Calculated properties

According to GGA-PBEsol, BaPb2F6 (Immm) (at 10 GPa) has a minimum optical phonon frequency ω<sub>min</sub> at the Γ point (imaginary modes negative) of 63.93 cm^-1, a ⟨ε<sub>∞</sub>⟩ of 3.174 and a mean long-wavelength refractive index of 1.782.
At the HSE level, tetragonal PdAuAgCu (I-4m2) shows a DOS near E<sub>F</sub> (about ±0.2 eV) of 0.228 states/eV per atom and an average v<sub>F</sub> of 11.57 10⁵ m/s.
At the WC level, hexagonal NaGeAs (P6<sub>3</sub>mc) shows a volume per atom of 23.8 Å^3/atom.
At the GFN1-xTB (tight binding) level, orthorhombic ordered AlP<sub>0.6</sub>As<sub>0.4</sub> (Imm2) (remark: without LO-TO splitting) shows a highest Γ-point phonon frequency of 415 cm^-1.
According to HSE, rhombohedral SrAg<sub>2</sub>Ga (R-3m) (-1.6% strain applied along the [1-100] axis) has a DOS near E<sub>F</sub> (about ±0.2 eV) of 0.450 states/eV per atom, an average v<sub>F</sub> of 7.409 10⁵ m/s, a strain energy of 2.398 meV atom⁻¹ and an applied uniaxial stress (σ > 0 for tension) of -1.944 GPa.
According to LDA, trigonal CoPdAg<sub>2</sub>In (P3m1) ((0001)-plane biaxial strain: +2.4%) has a total magnetic moment per atom of 0.35 μ_B/atom.
According to GGA-PBEsol, Li2TlGaTe4 (I-4) (+2% uniaxial strain along [001], other dimensions held) (remark: doubtful) has a static relative permittivity of 12.9.
At the WC level, tetragonal CsRbH<sub>2</sub>I<sub>4</sub> (I422) shows a m<sub>e</sub>* of 0.29 m₀.
At the PET-OMat-S (machine-learned potential) level, rhombohedral Sn<sub>2</sub>Ge<sub>2</sub>STe<sub>3</sub> (R3m) shows a compression modulus of 30 GPa.
According to r²SCAN, trigonal Cd<sub>5</sub>HgSe<sub>4</sub>Te<sub>2</sub> (P3m1) has an a of 4.444 Å, a c-axis lattice parameter of 21.77 Å, a mass per unit volume of 5.948 g/cc and a ⟨d<sub>NN</sub>⟩ of 2.687 Å.
At the GGA-PBEsol level, rhombohedral K<sub>3</sub>RbBeAs<sub>2</sub> (R3m) (same cell size and shape as K<sub>3</sub>RbBeP<sub>2</sub>) (remark: doubtful) shows a ⟨ε<sub>∞</sub>⟩ of 4.729 and a mean long-wavelength refractive index of 2.175.
According to LDA, tetragonal CaAl<sub>2</sub>Se<sub>4</sub> (I422) has a formation enthalpy of -1.19 eV per atom.
According to r2SCAN+D3(BJ)-ATM, K2ThSnSe4 (P2/m) has a ⟨ε<sub>∞</sub>⟩ of 6.081 and a mean long-wavelength refractive index of 2.466.
At the PBEsol+D3 level, InAl2BP4 (R3m) shows a volume per atom of 19.4 Å^3/atom.
At the r2SCAN+rVV10 level, cubic VRu<sub>3</sub>B (Pm-3m) shows a DOS near E<sub>F</sub> (about ±0.2 eV) of 0.489 states/eV per atom.
At the SevenNet-l3i5 (machine-learned potential) level, monoclinic RhInO<sub>4</sub> (P2<sub>1</sub>/c) shows a volume per atom of 11.9 Å^3/atom.
According to HSE, trigonal LaScCN<sub>2</sub>O<sub>2</sub> (P3m1) has a formation enthalpy of -2.14 eV per atom.
At the HSE level, hexagonal Zr<sub>2</sub>N<sub>2</sub>Se (P6<sub>3</sub>/mmc) ((0001)-plane biaxial strain: +0.5%) shows a calculated band-gap energy of 1.15 eV.
At the GGA-PBEsol level, Pb2Sn2SeSTe2 (Pm) shows a compression modulus of 46 GPa.
According to B1WC, cubic TaNiGa (F-43m) ((001)-plane biaxial strain: -1%) has a calculated E<sub>g</sub>^dir of 0.641 eV, a strain energy of 3.679 meV atom⁻¹ and a mean in-plane normal stress in the tension-positive convention of -3.598 GPa.
At the MACE-MPA-0 (machine-learned potential) level, cubic Cu<sub>7</sub>Sn (Fm-3m) (remark: without LO-TO splitting) shows a highest Γ-point phonon frequency of 245 cm^-1.
At the HSE12s level, Fe2CoPt3 (P2/m) shows a total magnetic moment per atom of 1.73 μ_B/atom.
At the rVV10 level, orthorhombic SbF<sub>3</sub> (Ama2) (at 1.5 GPa) (remark: doubtful: it relaxed to a cell whose proportions differ from the given one's by over 8%) shows a volume per atom of 14.8 Å^3/atom. Measurements on SbF3 (Ama2) at ambient pressure find a volume of 16.76 Å³/atom (diffraction).
At the AM05 level, ScZn2GaAl (Imm2) shows a DOS near E<sub>F</sub> (about ±0.2 eV) of 0.244 states/eV per atom.